Computed values

Experimentally, C10H4N2S2 (P-1) at ambient pressure has a volume of 12.78 Å³/atom (173 K, diffraction). According to HSE06+D3(BJ), C$_{10}$H$_{4}$N$_{2}$S$_{2}$ (space group P$\bar{1}$, No. 2) (at 2 gigapascals) has a V/N of 11.1 Å^3/atom.
At the PET-OMat-S (machine-learned potential) level, Ag$_{2}$Zn$_{3}$Tl$_{3}$ (space group R32, No. 155) shows a V/N of 22.1 Å^3/atom.
At the PET-OMat-S (machine-learned potential) level, Sr2Bi2S7 (space group Imma) (at 8 GPa) shows a V/N of 23.6 Å^3/atom.
At the PET-OMat-S (machine-learned potential) level, CsNbN$_{2}$ (space group Fd$\bar{3}$m, No. 227) shows a V/N of 22.8 Å^3/atom.